* SrCuGe (P63/mmc, No. 194): GGA-PBEsol calculated band gap 0.0 eV
* BeZn3Se4 (P-43m, No. 215), ε_[001] = -3%, uniaxial: HSE density 5.074 g/cm³, mean distance to the nearest neighbour 2.334 Å, shortest distance from Se to its first shell of neighbours 2.263 Å, longest distance from Se to its first shell of neighbours 2.456 Å, mean transverse strain 1.080 %
* SrVF6 (Fm-3m, No. 225): r²SCAN (remark: doubtful: the run may have ended in a false, metastable or unconverged electronic or spin state) density of states within about 0.2 eV of the Fermi level 1.000 states/eV per atom
* C32H26P2O4 (P-1): r²SCAN+D3(BJ) static permittivity 4
* Sn4Te3SeH4I4 (R3m): rVV10 lowest optical phonon at the zone centre (negative if imaginary) -101.2 cm⁻¹
* C10H8As3O6V (C2, No. 5): RS-DDH calculated band gap 3.4 eV
* Bi2S3 (R-3m), at 2 GPa: GGA-PBEsol density of states within about 0.2 eV of the Fermi level 0.258 states/eV per atom
* Fe2CoPt3 (Cmmm, No. 65), at p = 10 GPa: vdW-DF2 net moment 1.4 μB per atom
* Zr3TiCo4Ge4 (Pm, No. 6), ε_[100] = +2.4%, uniaxial: PBEsol+DMFT largest lasting moment of a d shell in the paramagnet 0.215 μB, largest instantaneous moment of a d shell 1.619 μB, mass enhancement of the quasiparticles 1.296
* Mn2CoSi3 (Cmmm, No. 65): GGA-PBEsol volume 13 Å³ per atom
* cinnabar-type mercury selenide (P3221, No. 154), [11-20], [1-100] shear strain component = +2.4%: GW (G0W0@HSE06) calculated smallest direct gap 1.762 eV, median energy of the optical transitions 4.542 eV [experiment: unstrained HgSe (F-43m): band gap = 0.0 eV (zero-gap material)]
* Bi4S3Te3 (Cm, No. 8), ε_biax = -1.5% in the (0001) plane: r²SCAN+D3(BJ) mean electron mass 0.24 electron masses
* C6H6FNO (P21): LDA (remark: doubtful: it includes the strain energy of another functional's geometry) energy of formation -0.4 eV per atom
* BaLaNiAsO6 (Cm, No. 8): CHGNet 0.3.0 (machine-learned potential) volume 13 Å³ per atom
* MnBiO3 (Pm-3m, No. 221): LDA (VWN) calculated band gap 0.0 eV [experiment: MnBiO3 (monoclinic distorted perovskite, C2/c): band gap = 0.9 eV (powder, soft X-ray emission and absorption)]
* WMoRu5Ag (Amm2, No. 38), ε_biax = +1.6% in the (001) plane: r²SCAN energy relative to the unstrained cell 11.31 meV/atom, mean in-plane stress, positive in tension 8.016 GPa
* Zr4Pt4SiGe3 (Pm, No. 6): r²SCAN+SOC volume 17 Å³ per atom
* CoPd4In5 (P4/mmm): GGA-PBEsol net moment 0.1 μB per atom
* Mn4P3 (C2/m, No. 12): HSE (remark: doubtful: it includes the strain energy of another functional's geometry) energy of formation -0.1 eV per atom
* Ba3InO (Pm-3m, No. 221): GGA-PBEsol energy of formation -1.3 eV per atom
* CdSiBr6 (R-3, No. 148): AM05 (remark: doubtful) hole mass (harmonic mean over directions) 1.310 m_e
* Sr2MgBN3 (P4/mmm, No. 123): GGA-PBEsol volume 16 Å³ per atom
* Y3Tl (Pm-3m), +1.5% biaxial strain in the (111) plane: r²SCAN volume 29 Å³ per atom
* strontium peroxide (SrO2) (C2/c, No. 15): GLLB-SC (remark: doubtful: the differences between the cells may be largely numerical noise or rounding) hole mass (harmonic mean over directions) 2.108 m_e